Sc3Te4 (space group R3m) by r2SCAN+rVV10 -> E_form -1.4 eV atom⁻¹
Mg3HgTe4 (space group P-43m), temperature: 300, mass of: Hg, mass: 24.3 by Boltzmann equation in r2SCAN+rVV10, with Hg's mass set to 24.3 -> off-diagonal share of the phonon thermal conductivity at 300 K from r2SCAN Boltzmann transport with one atomic species assigned a different mass 2.65 %, four-phonon scattering fraction for heat-carrying modes at 300 K from the Boltzmann transport equation with r2SCAN and an altered atomic mass for one element 27.1 %, κ-weighted median phonon MFP at 300 K with mass substitution on one element (Boltzmann transport, r2SCAN meta-GGA) 104.5 nm, BTE-calculated LTC along the a axis at 300 K using r2SCAN with one element assigned a different mass 5.55 W/(m K), κL along b at 300 K (r2SCAN, phonon BTE, modified mass for one element) 5.55 W/(m K), phonon thermal conductivity in the c direction at 300 K from the BTE with r2SCAN force constants and one element assigned a different mass 5.55 W/(m K)
(110)-oriented tetragonal calcium titanate surface (space group I4/mcm, #140) by DFT (r2SCAN) -> surface energy γ 1.2 J m⁻²
La2Zn3Ge6 (space group Cmcm), gap: HSE06 by r2SCAN, with independent particles -> film thickness required to reach an optical density of 3 at 193 nm 47 nm, film refractive index at 193 nm 0.99, extinction coefficient κ of the film at a wavelength of 193 nm 2.37
ScInN2 (space group Pmc2_1, #26) by hybrid DFT (HSE06) -> calculated minimum direct band gap 3.30 eV, density 5.25 g/cm^3, energy above the lowest-energy combination of other phases 182 meV per atom
Rh13Pt3 (space group Amm2, #38), wavelength: 532, thickness: 10 by PBEsol, from the optical spectrum -> ωp,intra 7.59 eV
Nb4CoSi (space group P4/mcc, #124) by DFT (r2SCAN) -> median-to-maximum ratio of the plasma frequencies along the three principal axes 0.84, integrated solar absorptance A_sol of an optically flat surface 40 %, visible light transmittance of a film 200 nm thick 0.00 %, plasmonic FOM (−Re ε/Im ε) at 555 nm 0.01, optical reflectance for 555 nm light 59 %, reflectivity difference ΔR between polarisations at λ = 555 nm 10 points
La5Sn2Bi2 (space group Cmce, #64) by DFT (r2SCAN) -> shear modulus G 23 GPa, elastic modulus (E) 59 GPa
La3YSe6 (space group R-3) by r2SCAN+rVV10 -> total magnetic moment per atom 0.0 μ_B/atom
PbIn2S4 (space group Pnma) by HSE06 with spin-orbit coupling where it matters, over all directions -> electron effective mass m* 0.84 mₑ
Mg2PbGeP4 (space group I-4, #82) by hybrid DFT (HSE06) -> calculated E_gap 1.6 eV
TbCrO4 (space group I41/amd) by r2SCAN+U (remark: without LO-TO splitting) -> highest phonon wavenumber at q = 0 (without LO–TO splitting) 897 cm⁻¹
calcium gallate (CaGa2O4) (space group P2_1, #4) by r2SCAN+rVV10 -> εs 9 [measured: CaGa2O4 (phase not stated): static permittivity = 10.6 (ceramic, microwave frequency, sintered at 1275 C)]
ullmannite-type PdSbSe by r2SCAN, intrinsic part, bands filled at 300 K -> spin-Hall conductivity (SHC) at the r²SCAN level 254 ħ/e S/cm, r2SCAN spin Hall conductivity with spin polarization parallel to the spin current 140 ħ/e S/cm
Cu2InGaTeS3 (space group P1, #1) by DFT (r2SCAN) -> κL along a at 300 K (BTE, r2SCAN) 5.80 W/(m K), κ_lat,b (300 K, BTE, r2SCAN) 5.76 W/(m K), r2SCAN BTE lattice thermal conductivity along c at 300 K 5.81 W/(m K), phonon mean free path at which the normalized cumulative κL reaches 0.5 (BTE with r2SCAN, T = 300 K) 137.4 nm, lattice contribution to the thermal conductivity at 300 K (directional average, single isotope per element, r2SCAN + BTE) 5.89 W/(m K), four-phonon (4ph) share of scattering among the phonons responsible for heat transport at 300 K from the Peierls–Boltzmann equation in r2SCAN 13.6 %
tin diselenide (SnSe2) (space group Fd-3m, #227), (210) slab by DFT (r2SCAN) -> ionization potential (IP) 5.8 eV
AlGeSe3 (space group P-31m, #162) by r2SCAN+rVV10 -> total magnetic moment per atom 0.0 μ_B/atom
V8Sn (space group R-3, #148) by DFT (PBEsol) -> density 7.04 g/cm^3, energy above the lowest-energy combination of other phases 17 meV per atom, DOS(EF) 1.38 per eV per atom
LiAsO3 (space group C2/c) by DFT (r2SCAN) -> bulk modulus K 53 GPa
MgVO3 (space group Cmcm, #63) by r2SCAN+U, at 300 K with vibrations -> V(300 K) from r2SCAN+U including phonons 13.99 Å³/atom [measured: MgVO3 (Cmmm): volume = 13.88 Å³/atom (diffraction)]
PaC (space group Fm-3m) by r2SCAN+rVV10 -> width of the energy window where the principal components of Re ε differ in sign 0.00 eV, chroma C* 1, CIELAB L* 66.8, a* (+ red, − green) 1, b* 1, minimum plasma frequency over polarization directions 5.76 eV
mullite-type Bi2Ga4O9 by r2SCANh, of the electrons alone, at long wavelengths -> optical anisotropy Δn 0.057, refractive index n 2.023 [measured: refractive index = 2.172 (at 580 nm, greatest principal value, prism method)]
Sc2Hf3Ge4 (space group Pnma), (011) surface by DFT (r2SCAN) -> surface energy γ 1.6 J m⁻²
Na2Mg3Mo4O16 (space group P1, #1) by DFT (r2SCAN) -> density 3.53 g/cm^3, energy above the lowest-energy combination of other phases -1 meV per atom, cohesive energy (E_coh) 5.44 eV atom⁻¹